Simulation summary

Q: What does PBE give for C14 TiCr2 (space group P63/mmc)?
A: The total magnetic moment per atom is 0.00 μ_B/atom.

Q: What does r2SCAN0 give for titanium dibromide (space group P3̄m1) (remark: in its own antiferromagnetic order)?
A: The total magnetic moment per atom is 0.00 μ_B/atom.

Task: estimate the PBE0 result for ordered scheelite-type bismuth iron molybdate (remark: in its own antiferromagnetic order).
Answer: total magnetic moment per atom 0.00 μ_B/atom

Task: estimate the r2SCAN+rVV10 result for Ni₂TiIn (space group Fm3̄m).
Answer: total magnetic moment per atom 0.00 μ_B/atom

Task: estimate the r2SCAN+D3 result for rhombohedral titanium trifluoride.
Answer: total magnetic moment per atom 0.25 μ_B/atom

Q: What does r2SCAN give for chromium germanium carbide MAX phase (remark: in its own antiferromagnetic order)?
A: The total magnetic moment per atom is 0.00 μ_B/atom.

Q: What does r2SCAN+rVV10 give for γ′-tetrairon nitride (space group Pm3̄m)?
A: The total magnetic moment per atom is 2.17 μ_B/atom.
In the lab, it shows a saturation moment per atom of 1.78 μB.

Q: What does MS2 give for trirutile cobalt antimonate (remark: in its own antiferromagnetic order)?
A: The total magnetic moment per atom is 0.00 μ_B/atom.

Q: What does r2SCAN+D4 give for D022 VPt3 (space group I4/mmm) (remark: in its own antiferromagnetic order)?
A: The total magnetic moment per atom is 0.00 μ_B/atom.
Experimentally, it has a saturation moment per atom of 0.025 μB (4.2 K, high-field magnetization to 150 kOe).

Task: estimate the r2SCAN+rVV10 result for cubic Laves phase HfCo₂.
Answer: total magnetic moment per atom 0.68 μ_B/atom

Q: What does r2SCAN+U give for NiSO4 (space group Cmcm) (remark: in its own antiferromagnetic order)?
A: The total magnetic moment per atom is 0.00 μ_B/atom.

Task: estimate the AM05 result for lithium nickel phosphate (space group Pnma) (remark: in its own antiferromagnetic order).
Answer: total magnetic moment per atom 0.00 μ_B/atom

Task: estimate the r2SCAN+rVV10 result for tetragonal Heusler Rh₂FeSn.
Answer: total magnetic moment per atom 1.03 μ_B/atom
Measurements on Rh2FeSn (I4/mmm) find a saturation moment per atom of 0.76 μB (tetragonally distorted Heusler, from low-field study).

Task: estimate the revPBE result for siderite (iron carbonate) (space group R3̄c) (remark: in its own antiferromagnetic order).
Answer: total magnetic moment per atom 0.00 μ_B/atom

Q: What does SCAN give for OsO2 (space group P42/mnm) (remark: in its own antiferromagnetic order)?
A: The total magnetic moment per atom is 0.00 μ_B/atom.

Task: estimate the optB88-vdW result for braunite Mn₇SiO₁₂ (remark: in its own antiferromagnetic order).
Answer: total magnetic moment per atom 0.00 μ_B/atom